compound & symmetry & case & experimental value & theory & remark & top optical phonon [cm⁻¹] \\
\hline
tetragonal ordered MoZr0.5Ti0.5N2 & No. 99 & - & - & SevenNet-l3i5 (machine-learned potential) & without LO-TO splitting & 671 \\
hcp Mg & No. 194 & - & highest zone-centre phonon 7.23 THz (hcp, 290 K, Γ3+ mode, from force-constant fit to measured phonon data) & r²SCAN & without LO-TO splitting & 264 \\
B1 KI & - & fixed RbI cell & KI (Fm-3m): highest zone-centre phonon 101 cm⁻¹ (film, far-infrared transmission) & PBEsol & without LO-TO splitting & 71 \\
KLaS2 & R-3m & - & - & PBEsol & without LO-TO splitting & 238 \\
AlB2-type ScB2 & P6/mmm & - & - & PBEsol & without LO-TO splitting & 768 \\
fluorite-type PtGa2 & Fm-3m & - & - & r²SCAN & without LO-TO splitting & 167 \\
cubic intermetallic NaHg2 & No. 227 & fixed NaAg2 cell & - & LDA & without LO-TO splitting & 245 \\
rock-salt SrS & No. 225 & - & zone-centre TO phonon 185 cm⁻¹ & PBE & without LO-TO splitting & 173 \\
tetragonal intermetallic MoCo2Al & No. 123 & - & - & PBEsol & without LO-TO splitting & 356 \\
pyrite FeS2 & Pa-3 & - & highest zone-centre phonon 430 cm⁻¹ (pyrite, cubic, single crystal, 300 K, micro-Raman) & PET-OMAD-S (machine-learned potential) & without LO-TO splitting & 428 \\
ScInN2 & P3m1 & - & - & PET-OMat-S (machine-learned potential) & without LO-TO splitting & 614 \\
zinc selenide ZnSe & - & under an applied pressure of 2 GPa & ZnSe (zinc blende, F-43m) at ambient pressure: highest zone-centre phonon 205 cm⁻¹ (powder, 300 K, Raman scattering) & PBEsol & without LO-TO splitting & 220 \\
L12 Au3Cu & - & - & - & PBEsol & without LO-TO splitting & 169 \\
rock-salt HfN & Fm-3m & +0.8% uniaxial strain along [110] & - & r²SCAN & without LO-TO splitting & 495 \\
C15 Al2Y & - & - & - & PBEsol & without LO-TO splitting & 398 \\
tetragonal intermetallic TiNbAl2 & No. 139 & - & - & PET-OMat-S (machine-learned potential) & without LO-TO splitting & 310 \\